Si2N3H in Cmc21; derived from the RPA on the volume (on r2SCAN's orbitals); ρ_RPA: 2.733 g/cm3
MgZr2O5 in Cmcm; r²SCAN; ρ_calc: 4.42 g/cm3; signed distance to the hull of all other phases (positive above): 54 meV atom⁻¹; energy of cohesion: 6.91 eV atom⁻¹
CuSc2S in R-3m, no. 166; r²SCAN; ΔEf: -1.06 eV atom⁻¹
3R-silver aluminate; HSE06; calculated band gap: 2.81 eV; vs lab value: band gap = 3.2 eV (3-layer polytype, powder, diffuse reflectance)
NiVAs in Pnma, no. 62; PBEsol; ρ_calc: 8.12 g/cm3; signed distance to the hull of all other phases (positive above): -15 meV atom⁻¹; N(EF): 0.52 per eV per atom
CoZn3 in P63/mmc, (21-30) surface; r²SCAN; E_vac − EF: 4.40 eV
Zr6ZnN3 in P21/m, no. 11; the RPA on formation and cohesion (on r2SCAN's orbitals) (remark: from hcp Zr); formation energy E_f at the RPA level: -1.16 eV atom⁻¹
CuIn3Sb2Te2 in P-4m2; r²SCAN; cell volume per atom: 32.8 Å³ per atom
GaNi3Ta2 in P63/mmc, no. 194; r²SCAN; critical shear strain γc at peak stress: 35 %; ideal strength τ_max for (001)[100] shear: 16.7 GPa
BeSr2N2 in C2/m, no. 12; HSE06; calculated lowest direct bandgap: 1.50 eV
sanmartinite (zinc tungstate); GW (G0W0 from HSE06); calculated band gap: 4.86 eV
RuCeGe5 in C2/m, no. 12; r²SCAN; ρ_calc: 7.32 g/cm3; signed distance to the hull of all other phases (positive above): 159 meV atom⁻¹; energy of cohesion: 4.52 eV atom⁻¹; N(EF): 0.45 per eV per atom
Co2GaAl in Fm-3m; r²SCAN; ΔEf: -0.36 eV atom⁻¹
CrOF in Pmmn, transition: Néel; HSE06 fit to orders; mean-field Néel temperature T_N from HSE06 energy mapping: 98 K; θCW (HSE06, fit to magnetic configurations): 92 K; magnon bandwidth from HSE06 energy mapping: 29 meV; magnon speed from a fit to HSE06 energies of magnetic configurations: 1.4 km s⁻¹
Zn2PdLi6(21-31) surface in R-3m, no. 166; r²SCAN; surface formation energy: 0.69 J m-2
Rh2P in Fm-3m; r²SCAN; energy difference (rutile type minus reference structure): 350 meV atom⁻¹